HSE03+SOC gives Sc₂Si [Cmcm, no. 63] an average DOS within approximately ±0.2 eV of the Fermi level of 0.372 states/eV per atom.
GGA-PBEsol predicts that Sn₅Pb₃O₁₂ [P1, no. 1] has a conduction-band effective mass of 1.15 m₀.
GGA-PBEsol predicts that TiTa₂Nb₃ [P4/mmm, no. 123] has a cell volume per atom of 17.4 Å³ per atom.
GGA-PBEsol predicts that MgZn5S2Te4 [Cm] (remark: doubtful) has a directional harmonic mean hole mass ⟨1/mh*⟩⁻¹ of 0.248 m₀.
r²SCAN gives Ga₄SnSb₂S [I4̄2m, no. 121] a conduction-band effective mass of 0.04 m₀.
r²SCAN predicts that ZnAl2O4 spinel [Fd-3m] (-3% biaxial strain in the (110) plane) (remark: without LO-TO splitting) has a highest phonon wavenumber at q = 0 (without LO–TO splitting) of 819 cm⁻¹. Experiment gives unstrained ZnAl2O4 (Fd-3m) a highest zone-centre phonon of 758 cm⁻¹ (single crystal, Raman).
HSE06 gives W₂SeO₅ [I4/mmm, no. 139] an average DOS within approximately ±0.4 eV of the Fermi level of 0.273 states/eV per atom, a Hill shear modulus of 104.7 GPa, a Young's modulus E in the Hill approximation of 270.2 GPa, a frequency of the highest optical mode at Γ in the computed cell of 866.0 cm⁻¹, a Poisson's ratio (Hill) of 0.290 and an aggregate compressional wave velocity VP of 7.081 km/s.
optB88-vdW predicts that ScZrP₂ [R3̄m, no. 166] (remark: without LO-TO splitting) has a highest phonon wavenumber at q = 0 (without LO–TO splitting) of 350 cm⁻¹.
PET-OMAD-S (machine-learned potential) predicts that full-Heusler LiIrGa₂ (remark: without LO-TO splitting) has a highest phonon wavenumber at q = 0 (without LO–TO splitting) of 369 cm⁻¹.
SCAN+rVV10 predicts that SrHOCl [P63mc] has a cell volume per atom of 18.2 Å³ per atom.
PBE0 gives LiNCO [Cmcm] a theoretical minimum direct band gap of 7.083 eV.
BLYP predicts that BaAuSi [P6₃/mmc, no. 194] has a cell volume per atom of 29.6 Å³ per atom.
PET-OMAD-S (machine-learned potential) gives La2ScGe2 [Immm] a bulk modulus of 66 GPa.
HSE06+D3 gives α-nitrogen [Pa3̄, no. 205] (under 3 GPa pressure) (remark: doubtful: the result may have an error that comes from the set-up or the analysis) a lowest optical phonon frequency at Γ (imaginary shown as negative) of 23.57 cm⁻¹.
SevenNet-0 (machine-learned potential) predicts that CrIn2SbO8 [Cmmm] has a cell volume per atom of 12.3 Å³ per atom.
PBEsol0+SOC predicts that RbCdInBr₆ [P312, no. 149] has a theoretical minimum direct band gap of 4.353 eV.